Calculated properties

| Compound | Space group | System | Method | Remark | Result | observed |
|---|---|---|---|---|---|---|
| monoclinic Se4SnTi | P2/m, monoclinic | P_Se center (next to 1 Sn and 2 Ti), 1/16 substitution | PBE+D3(BJ) | - | density of states within about 0.4 eV of the Fermi energy 0.332 states/eV per atom | - |
| trigonal PtS3SeTa | P3m1, trigonal | Cl_S center (site 2 of 3), 1/12 substitution | PBE+D3(BJ) | - | lattice parameter a 3.477 Å; unit cell dimension c 11.04 Å; mean distance between the dopant and its 3 nearest neighbours 2.522 Å; volume change per atom 0.502 % | - |
| GaAl2P3 | P3m1 | Si substituting for P (next to 1 Al and 3 Ga), 16.7% Si | DFT-PBE | - | lattice parameter a 3.884 Å; unit cell dimension c 9.736 Å; mean distance between the dopant and its 4 nearest neighbours 2.488 Å; volume change per atom 1.613 % | - |
| rhombohedral gallium nitride (GaN) | R-3m, rhombohedral | (11-20) surface, slab thickness = 4.7 Å | DFT (LDA) | - | WF 4.5 eV | GaN (P63mc): work function 4.1 eV |
| AuGa | Pnma | - | DFT-PBE | - | lattice parameter a 6.169 Å; b 3.713 Å; unit cell dimension c 6.442 Å; crystal density 12.01 g/cc; average nearest-neighbour interatomic distance 2.640 Å; minimum nearest-neighbour distance 2.640 Å | a = 6.267, b = 3.421, c = 6.397 Å (diffraction, on the paper's own axes) |
| monoclinic GeN8Si5 | Pm, monoclinic | V_N^{×} center (site 8 of 8), 28-atom supercell, referenced to the pure elements | PBE+D3(BJ) | doubtful: it includes the strain energy of another functional's geometry | ΔE_f 3.4 eV | - |
| GaIn3O6 | R3 | - | DFT-PBEsol | - | lattice parameter a 5.392 Å; unit cell dimension c 14.23 Å | - |
| PbGeC2 | P3m1 | neutral Pb vacancy (site 1 of 2), 32-atom cell | DFT-r2SCAN | doubtful: the moment doesn't fit the electron count, so bands are partly filled on this k-mesh | net μ_spin per cell 2.938 μ_B; maximum local spin moment 0.486 μ_B | - |
| cubic CrF6Rb2 | Fm-3m, cubic | - | DFT-PBEsol | doubtful | density of states within about 0.4 eV of the Fermi energy 0.425 states/eV per atom; spin polarization P close to the Fermi level 100 % | - |
| LiNbO3-type InFeO3 | R3c | - | DFT-PBEsol | not the ground state | density of states within about 0.4 eV of the Fermi energy 0.679 states/eV per atom; spin polarization P close to the Fermi level -57.62 %; maximum local spin moment 2.711 μ_B | - |
| Sc5InN6 | C2/m | (100) surface, 9.6 Å film | SevenNet-l3i5 (machine-learned potential) | - | surface formation energy 2.4 J m⁻² | - |
| cubic In3N4Y | Pm-3m, cubic | O_N center (next to 6 In), 1/16 substitution | DFT-r2SCAN | - | density of states within about 0.4 eV of the Fermi energy 0.051 states/eV per atom | - |
| Al2Cu | - | (110)-oriented film, roughly 8 Å in thickness, outermost Al sites occupied by Sn | DFT-PBE | - | WF 4.2 eV | - |
| orthorhombic GeSiTi | Fdd2, orthorhombic | (100) surface, slab thickness = 6.1 Å | DFT-PBEsol | - | density of states within about 0.2 eV of the Fermi energy 0.771 states/eV per atom | - |
| orthorhombic Ge4TiV | F222, orthorhombic | - | DFT-r2SCAN | - | lattice parameter a 4.920 Å; b 8.504 Å; unit cell dimension c 8.668 Å; crystal density 7.131 g/cc; average nearest-neighbour interatomic distance 2.588 Å; mean interatomic distance between vanadium and its 10 nearest neighbouring atoms 2.741 Å | - |
| MgCdZn2O4 | Pm | Cu substituting for Cd, 1 in 4 | DFT-PBE | - | computed highest occupied to lowest unoccupied eigenvalue gap 0.141 eV | - |
| trigonal tellurium | - | (0001) surface, slab thickness = 13.9 Å | DFT (LDA) | - | computed band gap 0.0 eV | bulk Te (P3221): band gap 0.33 eV |
| monoclinic Ge2Sb2SnTe6 | Cm, monoclinic | V_Te^{×} center (site 6 of 6), 33-atom supercell | DFT (LDA) | - | density of states within about 0.4 eV of the Fermi energy 0.337 states/eV per atom | - |
| monoclinic zinc metastannate (ZnSnO3) | C2/m, monoclinic | (100) surface, slab thickness = 6.3 Å | DFT-PBE | - | EA 5.6 eV | - |
| O4Sr2V | - | (001)-oriented film, thickness ≈ 13 Å | DFT (LDA) | - | density of states within about 0.2 eV of the Fermi energy 0.365 states/eV per atom; spin polarization P close to the Fermi level 80.03 %; maximum local spin moment 0.537 μ_B | - |
| NiAs-type zirconium monotelluride | - | - | DFT-PBEsol | - | density of states within about 0.4 eV of the Fermi energy 0.461 states/eV per atom | - |
| beta-mercury sulfide | - | (110) surface, slab thickness = 8.3 Å | PW91 | - | valence band maximum below the vacuum level 5.5 eV | HgS (phase not stated): ionisation energy 5.9 eV (photoelectric threshold) |
| cubic CuNiSi | F-43m, cubic | V_Cu^{×} center, 24-atom supercell, referenced to the pure elements | DFT-PBEsol | - | ΔE_f -0.6 eV | - |
| monoclinic Sb2Se5Sn2 | Cm, monoclinic | (010) surface, slab thickness = 11.8 Å | DFT-r2SCAN | - | valence band maximum below the vacuum level 4.9 eV | - |